DFT results

As measured, ScFe6Ge4 (R-3m) has a = 5.079, c = 20.009 Å (X-ray diffraction).
Task: estimate the DFT (r2SCAN) result for ScFe₆Ge₄ (R3̄m) (remark: not the ground state).
Answer: unit cell dimension a 5.089 angstrom, c 20.17 angstrom, ρ 7.382 g/cm³, mean nearest-neighbour (NN) spacing 2.513 angstrom and minimum atomic pair distance r_min 2.488 angstrom

Q: What does r2SCAN+rVV10 give for MoOCl₃ (C2)?
A: The unit cell dimension a is 12.15 angstrom, the cell parameter along the b axis is 3.915 angstrom and the c is 10.64 angstrom.

Task: estimate the DFT (PBEsol) result for CrFe2Ni5 (I4/mmm) (remark: doubtful).
Answer: unit cell dimension a 4.925 angstrom, c 7.087 angstrom, ρ 8.832 g/cm³, mean nearest-neighbour (NN) spacing 2.462 angstrom and average distance d_avg from Fe to the 12 nearest atoms 2.477 angstrom

Task: estimate the DFT (r2SCAN) result for a Cl(O) center (site 4 of 4) in RbSO₄F (P1̄) (1 out of 16).
Answer: unit cell dimension a 5.667 angstrom, cell parameter along the b axis 5.711 angstrom, c 7.475 angstrom, mean dopant–nearest-neighbour distance 2.142 angstrom and relative change in volume per atom 5.344 %

Task: estimate the DFT (r2SCAN) result for a Sb(P) center (site 2 of 3) in SrP₂ (P2₁/c) (1 out of 24).
Answer: unit cell dimension a 6.183 angstrom, cell parameter along the b axis 11.99 angstrom, c 7.566 angstrom, average distance from the impurity site to the 2 nearest atoms 2.549 angstrom and relative change in volume per atom 1.493 %

Q: What does DFT (r2SCAN) give for a S(I) center in marshite (CuI) (1 out of 16)?
A: The unit cell dimension a is 5.968 angstrom, the average distance from the impurity site to the 4 nearest atoms is 2.196 angstrom and the relative change in volume per atom is -2.584 %.

Q: What does DFT (r2SCAN) give for a P(N) center (next to 4 Hf) in LaCuHf₂N₄ (Cmcm) (1 out of 16)?
A: The unit cell dimension a is 3.366 angstrom, the cell parameter along the b axis is 11.10 angstrom, the c is 11.23 angstrom, the average distance from the impurity site to the 4 nearest atoms is 2.488 angstrom and the relative change in volume per atom is 3.455 %.

Task: estimate the DFT (r2SCAN) result for a Cl(N) center (next to 6 Hf) in Hf₄ZrTiN₆ (P1̄) (1 out of 12).
Answer: unit cell dimension a 3.229 angstrom, cell parameter along the b axis 5.584 angstrom, c 8.526 angstrom, average distance from the impurity site to the 6 nearest atoms 2.519 angstrom and relative change in volume per atom 4.243 %

Task: estimate the DFT (PBEsol) result for a Cu(Pd) center in Pt₅Pd₃ (R3̄m) (1 out of 12).
Answer: unit cell dimension a 5.496 angstrom, c 13.51 angstrom, average distance from the impurity site to the 12 nearest atoms 2.722 angstrom and relative change in volume per atom -0.533 %

Q: What does DFT (r2SCAN) give for a C(N) center (4-fold site) in Li₄Ca₃Si₂N₆ (C2/m) (1 out of 12)?
A: The unit cell dimension a is 5.824 angstrom, the cell parameter along the b axis is 9.661 angstrom, the c is 5.984 angstrom, the average distance from the impurity site to the 2 nearest atoms is 1.909 angstrom and the relative change in volume per atom is 1.105 %.

Task: estimate the DFT (PBEsol) result for Ir₂CoZn (Cm).
Answer: unit cell dimension a 4.661 angstrom, cell parameter along the b axis 2.692 angstrom and c 8.498 angstrom

Q: What does DFT (r2SCAN) give for Ir₅GaAl₄ (P4/mmm)?
A: The unit cell dimension a is 3.003 angstrom and the c is 14.96 angstrom.